DFT results

- RbZn₄As₃ [P4/mmm]: r²SCAN V/N 22.4 Å3/atom [lab value: volume = 22.52 Å³/atom (200 K, diffraction)]
- Mo₃Ni₆Cu [Pmmm]: GGA-PBE V/N 12.3 Å3/atom
- Li₃CuB₃O₇ [P-1]: r²SCAN V/N 9.7 Å3/atom
- Fe(OH)Cl [I-4]: r²SCAN V/N 14.4 Å3/atom
- FeCu3Sb2 [I-42d]: r²SCAN V/N 18.3 Å3/atom
- Mn₂RhZn [I4/mmm]: r²SCAN V/N 14.1 Å3/atom
- ordered KTe₀.₅Se₁.₅ [P-3]: r²SCAN+rVV10 V/N 33.6 Å3/atom
- MnPdF₆ [P-31c]: r²SCAN+U V/N 12.6 Å3/atom
- ScCo₅ [Cmmm]: r²SCAN V/N 13.0 Å3/atom
- CrWCl₆ [R3]: r²SCAN+U+rVV10 V/N 23.4 Å3/atom
- ZrNi₃B₂ [P6/mmm]: r²SCAN V/N 10.5 Å3/atom
- SrFeO₄ [I4₁/amd]: r²SCAN+U V/N 15.3 Å3/atom